DFT results

crystal; space group; case; method; remark; result; experiment
La2CuP2Se; P-6m2; -; DFT (PBEsol); -; "lattice parameter a 4.358 angstrom; c-axis length 10.75 angstrom; density ρ 4.528 g/cc; ⟨d_NN⟩ 2.535 angstrom"; -
Cs2Se5; P212121; -; DFT (PBE); -; volume 40.2 Å³/atom; -
Ga3NO3; R-3m; -; CHGNet 0.3.0 (machine-learned potential); -; volume 10.6 Å³/atom; -
ZrNbCu2; Amm2; -; r2SCAN meta-GGA; -; "lattice parameter a 4.018 angstrom; lattice parameter b 3.065 angstrom; c-axis length 10.46 angstrom; density ρ 8.024 g/cc; ⟨d_NN⟩ 2.582 angstrom"; -
TaCrMoC3; P3m1; -; r2SCAN meta-GGA; -; magnetization M 0.37 μ_B/atom; -
GeSi2; P-3m1; +2% isotropic strain within the (0001) plane; Tersoff (force field); -; volume 21.5 Å³/atom; -
ordered ZnS0.8Se0.2; R3m; -; PET-OMat-S (machine-learned potential); -; formation energy -0.79 eV atom⁻¹; -
TiSnS2Se2; P3m1; -; MACE-MPA-0+D3(BJ) (machine-learned potential); -; lowest optical-branch frequency at the BZ center (negative for an imaginary mode) 19.94 cm⁻¹; -
ZrPdSi4; Amm2; -; PET-OMat-S (machine-learned potential); -; volume 15.6 Å³/atom; -
ordered Sn0.625Si0.375; P3m1; -; GFN1-xTB (tight binding); -; elastic tensor component C44 14.41 GPa; -
AgAu2N; P4/mmm; -0.5% biaxial strain in the (001) plane; PET-OMat-S (machine-learned potential); -; lowest optical-branch frequency at the BZ center (negative for an imaginary mode) 10.95 cm⁻¹; -
YInO3; R3c; -; DFT-LDA; -; conduction-band effective mass 0.38 m_e; -
InGa3Al2N6; Cm; -0.75% isotropic strain within the (001) plane; HSE06@PBE; -; computed band gap 2.82 eV; -
Hf2Zr2NbN5; I4/mmm; 5 GPa; DFT (PBE); -; change in cell volume -1.797 %; -
CdMnCl4; -; freestanding sheet; PW91; -; EA 4.46 eV; -
Zr2RuN3; P-3m1; -; PET-OMat-S (machine-learned potential); without LO-TO splitting; highest phonon wavenumber at q = 0 (without LO–TO splitting) 533 cm⁻¹; -
BiPSe4; Cm; -; SCAN; -; volume 30.7 Å³/atom; -
TaTi3Si4; Pm; -; DFT (PBEsol); -; formation energy -0.78 eV atom⁻¹; -
HfTi6N7; I4/mmm; +1% isotropic strain within the (001) plane; r2SCAN meta-GGA; -; volume 10.0 Å³/atom; -
CaZnO2; P3m1; at 0.5 GPa; DFT (PBE); -; "lattice parameter a 3.557 angstrom; c-axis length 5.494 angstrom; density ρ 3.792 g/cc; ⟨d_NN⟩ 2.054 angstrom; mean distance between the calcium site and the 4 closest atoms 2.205 angstrom"; -
alpha-Bi2SeO5; Aem2; -3% isotropic strain within the (100) plane; rev-vdW-DF2; -; "directional harmonic mean hole mass ⟨1/m_h*⟩⁻¹ 1.540 m_e; elastic strain energy 11.12 meV per atom; average in-plane normal stress (+ tensile, − compressive) -3.558 GPa"; -
Hg4SnGeSe8; C2; uniaxial [010] strain of +3.6%; PET-OMAD-S (machine-learned potential); -; volume 27.2 Å³/atom; -
TaNiAl2; I-4m2; -; EAM (force field); "doubtful: it relaxed to a cell whose proportions differ from the given one's by over 8%; without LO-TO splitting"; highest phonon wavenumber at q = 0 (without LO–TO splitting) 312 cm⁻¹; -
ordered GaP0.5Sb0.5; P-4m2; +2% isotropic strain within the (001) plane; PET-OMAD-S (machine-learned potential); -; lowest optical-branch frequency at the BZ center (negative for an imaginary mode) 74.89 cm⁻¹; -
ScBi2FeO6; R3; -; DFT (PBE); -; formation energy -1.77 eV atom⁻¹; -
ZnSiPSb; Pmm2; -; DFT (PBE); -; volume 23.5 Å³/atom; -
Sn2Ge3SiN8; Cm; uniaxial [001] strain of -2.4%; PW91; -; conduction-band effective mass 0.18 m_e; -
CoAu2Cu; C2/m; -; DFT (PBEsol); -; magnetization M 0.44 μ_B/atom; -
PbSb2S2Te2; R3m; -; rev-vdW-DF2; -; "lattice parameter a 4.218 angstrom; c-axis length 38.21 angstrom; density ρ 6.515 g/cc; ⟨d_NN⟩ 2.915 angstrom"; -
Ca2AsCl; P3m1; (0001) in-plane biaxial strain of +3%, no out-of-plane cell relaxation; PBE+D3; -; computed direct band gap 2.037 eV; -
α-quartz SiO2; P3121; +1.5% biaxial strain in the (0001) plane; non-SCC DFTB (tight binding); -; lowest optical-branch frequency at the BZ center (negative for an imaginary mode) 100.5 cm⁻¹; -
NbNO; I41md; +2% uniaxial strain along [110], other dimensions held; DFT (PBE); -; computed direct band gap 1.479 eV; NbNO (P21/c): band gap 2.1 eV (film)